Computed values

At the DFT (LDA) level, Ca2Mg2Au4AlGa (space group C222) (-1.5% biaxial strain in the (010) plane) shows a calculated electronic band gap of 0.0 eV. According to r2SCAN+rVV10, tetragonal AgIn2NaS4 (space group I-4) has a calculated electronic band gap of 1.5 eV. At the B3PW91 level, hexagonal NNaSn (space group P6_3mc) shows a calculated electronic band gap of 2.3 eV. At the PBEsol+DMFT level, Ti3RuAg4 (space group P4/mmm) shows a calculated electronic band gap of 0.0 eV. At the CAM-B3LYP level, BeO (space group P42/mnm) (+1% biaxial strain in the (110) plane) shows a calculated electronic band gap of 12.4 eV. As measured, unstrained BeO (wurtzite, P63mc) has a band gap of 10.6 eV. At the DFT-HSE06 level, rhombohedral KNbO3 (space group R3m) shows a calculated electronic band gap of 3.7 eV. At the DD-RSH-CAM level, tetragonal O8SbVY2 (space group I-4m2) (cell parameters taken from Y2VAsO8) shows a calculated electronic band gap of 7.0 eV. At the DFT-HSE06 level, cubic AsCs2Rb (space group Fm-3m) shows a calculated electronic band gap of 0.8 eV. According to MGGAC, Ti2CoIr2CuGa2 (space group P-4m2) has a calculated electronic band gap of 0.0 eV. At the DFT-r2SCAN level, monoclinic Hg3STe4Zn2 (space group Cm) (remark: doubtful: the gap is so narrow that the bands may be crossed or inverted) shows a calculated electronic band gap of 0.1 eV. According to DFT-HSE06, trigonal CGe6Sn (space group P3m1) (uniaxial strain ∥ [0001]: +1.5%) has a calculated electronic band gap of 0.0 eV. According to HISS, Os3As2 (space group P-3m1) (+4.5% shear strain between [0001] and [11-20]) has a calculated electronic band gap of 0.0 eV. At the DD-r2SCANH level, tetragonal BrLa3O4 (space group P4/mmm) shows a calculated electronic band gap of 4.9 eV. At the TM level, Ca3AlO (space group Pm-3m) shows a calculated electronic band gap of 0.0 eV. At the DFT-HSE06 level, GaAl4N5 (space group Immm) (+3% uniaxial strain along [010]) shows a calculated electronic band gap of 4.2 eV. At the DFT-PBEsol level, Li3Lu2ScPt3Ge3 (space group Imm2) shows a calculated electronic band gap of 0.6 eV. At the DFT-HSE06 level, Si5Ge3Sn2 (space group R3m) (remark: doubtful) shows a calculated electronic band gap of 0.2 eV. At the DFT-PBEsol level, trigonal C4CrSi2W (space group P3m1) (cell parameters taken from WMoSi2C4) shows a calculated electronic band gap of 0.0 eV. According to DFT-PBEsol, trigonal Mg4S3Se3Zn2 (space group P3m1) has a calculated electronic band gap of 2.0 eV. At the DFT-HSE06 level, rhombohedral Pb2S3SeSn2 (space group R-3m) (ε = -4.5% along [0001], all other strain components zero) shows a calculated electronic band gap of 0.0 eV. According to DD-r2SCANH, rhombohedral Al4C3 (space group R-3m) (-2% isotropic strain within the (10-10) plane) has a calculated electronic band gap of 2.2 eV. When unstrained Al4C3 (R-3m) is measured, the band gap is 2.3 eV (single crystal, optical absorption). At the GW (G₀W₀@PBEsol) level, Cs3Li3Sb2 (space group R-3m) shows a calculated electronic band gap of 1.9 eV. According to r2SCAN+D3(BJ), MgCdZn2Te4 (space group P3m1) has a calculated electronic band gap of 1.5 eV. At the GW (G₀W₀@r2SCAN) level, monoclinic AuBO2 (space group Cc) (cell parameters taken from AgBO2) shows a calculated electronic band gap of 2.0 eV.